1. Zn6SSe4Te (space group P3m1), neutral F interstitial, 36-atom cell: DFT-PBEsol (remark: doubtful: the moment doesn't fit the electron count, so bands are partly filled on this k-mesh) net spin magnetic moment per cell 0.556 μ_B, largest on-site spin moment 0.089 μ_B
2. GaIn2Te3 (space group Immm, #71): MACE-MPA-0 (machine-learned potential) (remark: without LO-TO splitting) top zone-centre optical mode 102 1/cm
3. VTaBe2B2 (space group P-6m2, #187), neutral vacant boron site (Va_B), 24-atom cell, from the pure elements: DFT-PBE (remark: doubtful: it includes the strain energy of another functional's geometry) energy of formation 3.06 eV
4. NbTiSr2O6 (space group I4/m, #87), neutral vacant oxygen site (Vac_O) (6-fold site), 30-atom cell, from the pure elements: MACE-MPA-0 (machine-learned potential) energy of formation 5.96 eV
5. MgI2O6 (space group P21), F substituting for O (site 1 of 6), 8.33% F: DFT-PBEsol net spin magnetic moment per cell 1 μ_B, largest on-site spin moment 0.153 μ_B
6. Pb2SSe (space group R-3m), (11-20) surface, 8.5 Å film: GLLB-SC calculated lowest direct band-gap energy E_dir 2.487 eV; vs measured: bulk PbS0.5Se0.5 (alloy, Fm-3m): band gap 0.33 eV (300 K)
7. ordered AlP0.25As0.75 (space group Cm, #8): PBE+D3 average volume per atom 22.4 Å^3/atom
8. ordered Cd0.5Zn0.5O (space group R3m, #160), (11-20)-oriented surface, 5.1 Å film: DFT-HSE06 EA 4.18 eV